HSE06+D3 gives C52H46S4 (space group P-1, No. 2) a calculated smallest direct gap of 2.673 eV.
r²SCAN+D3(BJ) predicts that 2H-niobium(IV) selenide (space group P63/mmc, No. 194) (+3% [1-100] uniaxial strain) has a mean transverse strain of -0.717 %.
rVV10 predicts that dry ice (carbon dioxide) (external pressure of 2 GPa) has a mean electron mass of 0.73 m_e.
r2SCAN meta-GGA predicts that Ni8N (space group Fm-3m, No. 225) (FM state) (remark: doubtful: it includes the strain energy of another functional's geometry) has an energy of formation of 0.06 eV/atom.
HSE06+D3(BJ) gives C10H10Cl4N2Pt (space group C2/m, No. 12) a volume of 11.5 Å³/atom. Measurements on it find a volume of 11.74 Å³/atom (173 K, diffraction).
r2SCAN meta-GGA gives MgZrSe2 (space group P63/mmc, No. 194) a volume of 20.2 Å³/atom.
HISS gives Ag2MgSnSTe3 (space group Cc, No. 9) (using the Ag2CdSnSTe3 cell parameters) a calculated band gap of 1.20 eV.
TASK gives CrCdO6I (space group P-31c, No. 163) (spins antiparallel between neighbouring (0001) planes) a net moment of 0.00 μB/atom.